crystal; space group; system; theory; remark; result; lab value
Y3AlN; Pm-3m; -; DFT (LDA); -; "VRH Poisson's ratio 0.206; polycrystalline P-wave velocity 6.339 km/s; polycrystalline transverse sound velocity 3.858 km/s; elastic Debye temperature θ_D 463.0 K"; -
Pt4AlGa3Ge4; P-43m; -; hybrid DFT (HSE06); -; "DOS within ~0.4 eV of E_F 0.302 states/eV per atom; maximum phonon frequency at Γ (simulation cell) 269.6 1/cm; ΔE_mix vs. F-43m PtGaGe and F-43m PtAlGe -1.181 meV/atom"; -
CO2; P4_2/mnm; at p = 2 GPa; PBEsol+D3; without LO-TO splitting; highest Γ-point phonon frequency 2365 1/cm; CO2 (alpha-CO2 (cubic), Pa-3): highest zone-centre phonon = 2344 cm⁻¹ (film, 65 K, infrared transmission spectroscopy)
SnTiO3; P2_1/m; -; DFT (r2SCAN); -; formation energy from the elements -2.50 eV atom⁻¹; -
SrNi2Cd; R-3m; -; MACE-MPA-0 (machine-learned potential); -; "VRH shear modulus G 21.01 GPa; polycrystalline Young's modulus (Hill) 55.83 GPa; C11 107.6 GPa; C12 68.04 GPa; C13 18.26 GPa; C33 83.97 GPa"; -
SrSiAsP; I2_12_12_1; -; DFT-PBEsol; -; bulk modulus 54 GPa; -
MgCdZn2S4; P-42m; +1% (001) biaxial strain; DFT (r2SCAN); -; lowest optical phonon frequency at Γ (imaginary shown as negative) 71.68 1/cm; -
Pb3CdSe4; C2/m; -1.5% (010) biaxial strain; DFT-PBEsol; -; "total energy per atom referenced to zero strain 3.508 meV/atom; ⟨σ_∥⟩ (tension positive) -1.426 GPa"; -
PbRuTeO6; P312; at p = 10 GPa; DFT-PBEsol; -; largest atomic spin magnetic moment 0.958 μB; -
MoCo4; I4/m; -; MACE-MPA-0 (machine-learned potential); -; "VRH shear modulus G 118.4 GPa; polycrystalline Young's modulus (Hill) 302.1 GPa; C11 362.5 GPa; C12 145.1 GPa; C13 168.7 GPa; C33 331.0 GPa"; -
Ca2Li3Ga; Cm; -; r2SCAN+SOC; -; DOS within ~0.2 eV of E_F 0.540 states/eV per atom; -
Sc3Al2GaN6; P3m1; -; DFT-PBEsol; -; static dielectric constant 12.2; -
CdBi2PbO6; R3; -; DFT-PBEsol; -; electron band mass 2.26 m0; -
LaEu3Fe4C4; I4mm; -; hybrid DFT (HSE06); doubtful: the cell isn't fully relaxed; volume 17.1 Å³ per atom; -
AcGaF6; R-3m; at p = 8 GPa; r2SCAN50; -; calculated minimum direct band gap 13.24 eV; -
In2AsSb; R3m; -; DFT (r2SCAN); -; formation energy from the elements -0.29 eV atom⁻¹; -